DFT results

formula & system & theory & result & observed \\
\hline
α-Zr & - & PBE & N(E) within ~0.2 eV of E$_F$ 1.045 states/eV per atom; Fermi-surface average of v$_F$ 3.287 10⁵ m/s & - \\
bcc Mo & +1.5% [001]/[110] shear strain & PBE & N(E) within ~0.2 eV of E$_F$ 0.632 states/eV per atom; Fermi-surface average of v$_F$ 7.746 10⁵ m/s; Drude plasma energy ħω_p averaged over directions 8.532 eV; ⟨ρλ⟩ (orientational average) 6.099 10⁻¹⁶ Ω m²; shear stress 1.636 GPa & Mo (Im-3m): product of resistivity and mean free path = 7.7 10⁻¹⁶ Ω m² (film, 295 K, by Fuchs' model, Fuchs-Sondheimer fit of resistivity against thickness); unstrained Mo (Im-3m): plasma energy = 7.46 eV (Drude fit by eye to infrared optical constants) \\